{"formula": "Zn₃HgSe₄", "sg": "Pmm2", "xc": "Stillinger-Weber (force field)", "bulk modulus K [GPa]": 63}
{"formula": "CoPt2PdGe4", "sg": "Pm", "xc": "PET-OMat-S (machine-learned potential)", "Hill-averaged shear modulus GH [GPa]": 51.41, "E_VRH [GPa]": 137.1, "Poisson's ratio νH in the Hill approximation": 0.333, "longitudinal sound velocity vl (polycrystalline) [km/s]": 4.313, "speed of sound (shear waves, polycrystal) [km/s]": 2.158, "Debye temperature from elastic constants [K]": 286.6}
{"formula": "CdP2", "sg": "Pna21", "xc": "HSE", "calculated smallest direct gap [eV]": 2.461, "hole effective mass mh* harmonically averaged over directions [m₀]": 0.554, "observed": "CdP2 (P43212): band gap 2.02 eV (single crystal, 293 K)"}
{"formula": "Hf3Zr3GaBi2", "sg": "P-62m", "xc": "LAK", "remark": "doubtful: it includes the strain energy of another functional's geometry", "formation energy from the elements [eV/atom]": -0.35}
{"formula": "ZnN₂", "sg": "C2/m", "xc": "GGA-PBEsol", "V/N [Å³/atom]": 13.1}
{"formula": "Rb₄ZrTiP₄", "sg": "I222", "xc": "r²SCAN", "formation energy from the elements [eV/atom]": -0.84}
{"formula": "Mg₂Al₂S₃Te₂", "sg": "P-3m1", "xc": "rev-vdW-DF2", "C13 [GPa]": 12.71, "C33 [GPa]": 53.35, "C44 [GPa]": 13.64, "Poisson's ratio νH in the Hill approximation": 0.254}
{"formula": "CuO₂", "sg": "R-3m", "xc": "rev-vdW-DF2", "remark": "without LO-TO splitting", "highest-frequency Γ mode without LO–TO splitting [cm⁻¹]": 475}
{"formula": "LaFeO₃", "sg": "P4/mbm", "xc": "DFT-LDA", "net magnetization [μ_B/atom]": 0.62, "observed": "LaFeO3 (orthorhombic perovskite, Pnma): saturation moment per atom 0.0088 μB (single crystal, in a saturating field, weak ferromagnetic moment of canted antiferromagnet, bulk)"}
{"formula": "AgCu7", "sg": "Fm-3m", "xc": "MACE-MPA-0 (machine-learned potential)", "longitudinal sound velocity vl (polycrystalline) [km/s]": 4.548, "speed of sound (shear waves, polycrystal) [km/s]": 2.246, "Debye temperature from elastic constants [K]": 320.4}
{"formula": "Hf₂Ni₂SiGe₃", "sg": "Amm2", "xc": "DFT-LDA", "remark": "doubtful: it includes the strain energy of another functional's geometry", "formation energy from the elements [eV/atom]": -0.50}
{"formula": "C₆H₆FNO", "sg": "P2₁", "xc": "HISS+SOC", "calculated smallest direct gap [eV]": 5.381}
{"formula": "PtSe2O8", "sg": "C2/m", "xc": "r2SCAN+rVV10", "average electron effective mass [m₀]": 2.53}
{"formula": "Pd2Ni", "sg": "I4/mmm", "case": "no spin", "xc": "GGA-PBEsol", "a [Å]": 2.718, "lattice constant c [Å]": 10.73, "mass per unit volume [g/cm3]": 11.38, "mean nearest-neighbour distance [Å]": 2.560}
{"formula": "Cr₂AsTe₆", "sg": "P-31m", "xc": "SevenNet-l3i5 (machine-learned potential)", "remark": "doubtful: it relaxed to a cell whose proportions differ from the given one's by over 8%", "C44 [GPa]": 4.75, "Poisson's ratio νH in the Hill approximation": 0.332, "longitudinal sound velocity vl (polycrystalline) [km/s]": 2.164, "speed of sound (shear waves, polycrystal) [km/s]": 1.084, "Debye temperature from elastic constants [K]": 119.1}
{"formula": "HfNi₆As", "sg": "P4/mmm", "xc": "GGA-PBEsol", "calculated band gap [eV]": 0.00}
{"formula": "CdSnCl₆", "sg": "R-3", "xc": "HSE", "calculated smallest direct gap [eV]": 3.342, "Hill-averaged shear modulus GH [GPa]": 13.56, "E_VRH [GPa]": 34.00, "C11 [GPa]": 35.62, "C12 [GPa]": 9.55, "C13 [GPa]": 18.01}
{"formula": "Pt₃Rh₃Al₂", "sg": "Pmmm", "xc": "optB88-vdW", "remark": "doubtful: it includes the strain energy of another functional's geometry", "formation energy from the elements [eV/atom]": -0.58}
{"formula": "ReFe₂Si₃", "sg": "Cmmm", "xc": "MS-B86bl", "average DOS within approximately ±0.2 eV of the Fermi level [states/eV per atom]": 0.455, "near-EF spin polarization [%]": -34.23, "largest local magnetic moment (spin contribution) [Bohr magnetons]": 1.919}
{"formula": "Hg₂Pb₃SnS₆", "sg": "P3m1", "xc": "r2SCANh", "calculated smallest direct gap [eV]": 0.976}
{"formula": "C₁₂H₈AgN₅O₃", "sg": "C2", "xc": "r2SCAN+D3(BJ)", "distance from hydrogen to the closest atom in its first coordination shell [Å]": 1.080, "largest H–ligand distance in the first coordination shell [Å]": 1.083}
{"formula": "CaIn₂SiO₆", "sg": "Cc", "xc": "r2SCAN0", "calculated band gap [eV]": 4.81}
{"formula": "C₂₀H₁₄N₂O₂", "sg": "P-1", "xc": "rVV10", "formation energy from the elements [eV/atom]": -0.17}
{"formula": "Ca5B3O9F", "sg": "Cm", "xc": "HSEsol", "optical absorption threshold at 10 per micron [eV]": 7.750, "optical reflectivity at a wavelength of 589 nm [%]": 5.991, "optical constant n at 589 nm": 1.648, "k (589 nm)": 0.000, "optical constant n at 193 nm": 1.879, "k (193 nm)": 0.003}